Computed values

## Cs2Sn2Se2S3 (R3)
HSE06 results
calculated energy gap: 2.5 eV

## eta2-CuAl (C2/m)
r2SCAN results
calculated energy gap: 0.0 eV
observed: band gap 0 eV (metallic, no gap)

## Cs4BiSbCl12 (P4/mmm)
HSE06 results
calculated energy gap: 1.2 eV

## CsLaZnTe3 (Cmcm)
PBEsol results
calculated energy gap: 1.5 eV
observed: band gap 2.12 eV (orthorhombic, approximate)

## ScTh2PS4 (Pbam)
HSE06 results
calculated energy gap: 0.0 eV

## CsNa2Bi (Pmmn)
HSE06 with spin-orbit coupling results
calculated energy gap: 0.1 eV

## Ba3Hf2SnO9 (P-3m1)
DD-r2SCANH with spin-orbit coupling results
calculated energy gap: 6.9 eV

## Bi3Te3BrCl2 (P31m)
HSE06 results
calculated energy gap: 1.8 eV

## SrCuScS3 (Cmcm)
r2SCAN results
calculated energy gap: 1.2 eV
observed: band gap 2.24 eV (powder, diffuse reflectance)

## Cd2AsI2 (P21/c)
r2SCAN+rVV10 results
calculated energy gap: 1.6 eV

## Rb2O2 (P42/mnm)
HSE06 results
calculated energy gap: 2.4 eV

## LiIrF4 (P21/c)
HSE06 results
calculated energy gap: 3.3 eV